First-principles data

| Formula | Symmetry | System | Theory | Remark | Result | measured |
|---|---|---|---|---|---|---|
| GeO3Zn | No. 62 | (100) slab, 10.1 Å film | r²SCAN | - | ionization energy 6.92 eV | - |
| chromium copper telluride (Cr4CuTe8) | No. 216 | - | PBEsol | - | volume 24.2 Å³/atom | - |
| cesium sodium lead bromide (CsNaPb2Br6) | No. 146 | neutral Pb vacancy (site 2 of 2), 40-atom cell | LDA | - | calculated widest gap near the Fermi level 2.418 eV; calculated gap between filled and empty levels 0.000 eV | - |
| CdKNaS4Sn | No. 82 | - | r2SCAN+rVV10 | doubtful: it relaxed to a cell whose proportions differ from the given one's by over 8% | energy of formation -1.06 eV/atom | - |
| Ir-Ni compound IrNi2 | No. 139 | Cu-on-Ni substitution, 1 in 18 | optPBE-vdW | - | substitution energy 0.20 eV | - |
| Zr-Rh-Ga compound Zr4RhGa | No. 97 | neutral Rh vacancy, 24-atom cell, from the pure elements | PBEsol | - | defect formation energy 2.62 eV | - |
| CuS4SbSn | No. 74 | neutral H interstitial, 28-atom cell, from the pure elements | r2SCAN+rVV10+SOC | - | defect formation energy 0.49 eV | - |
| scheelite-type CaMoO4 | No. 88 | Lu-on-Ca substitution, 25% Lu | LC-ωPBE | doubtful: the cells may be in different spin or electronic states, so their differences needn't come from the stated change | calculated widest gap near the Fermi level 6.918 eV | undoped CaMoO4 (tetragonal scheelite, I41/a): band gap 4.5 eV (single crystal, optical absorption) |
| AlBInP3 | No. 156 | (11-20) slab, 7.4 Å film | r²SCAN | - | ionization energy 5.43 eV | - |
| ScPtGe | Pnma | neutral Pt-on-Ge antisite, 24-atom cell, from the pure elements | optB88-vdW | doubtful: it includes the strain energy of another functional's geometry | defect formation energy 0.31 eV | - |
| manganese chromium tantalum oxide (MnCr2TaO8) | - | thin film exposing the (010) face, about 10 Å thick (on the ordered crystal's own axes), with Se for the outermost O | PBEsol | - | mean distance to the nearest neighbour 1.956 Å; height between the outermost atoms 10.63 Å; distance from a replaced site to the nearest atom of the rest of the film 2.423 Å | - |
| C2SiV | No. 156 | neutral interstitial vanadium, 48-atom cell | optB86b-vdW | - | density of states within about 0.4 eV of the Fermi level 0.463 states/eV per atom | - |
| In4PAsSb2 | I-42m | neutral As interstitial, 32-atom cell | r²SCAN | - | calculated gap between filled and empty levels 0.000 eV | - |
| SrCaCr2O8 | I-4m2 | - | PBEsol | - | mean electron mass 1.32 m_e | - |
| Nb2Mo7W5 | Pm | - | r²SCAN | - | density 13.12 g/cm³; mean distance to the nearest neighbour 2.727 Å; lattice constant a 6.920 Å; lattice constant b 4.495 Å; lattice constant c 7.788 Å; β of the conventional cell 111.9 ° | - |
| cesium rhenium fluoride (CsReF6) | No. 148 | (11-20) slab, 4.0 Å film | HSE06 | - | calculated band gap 2.14 eV | - |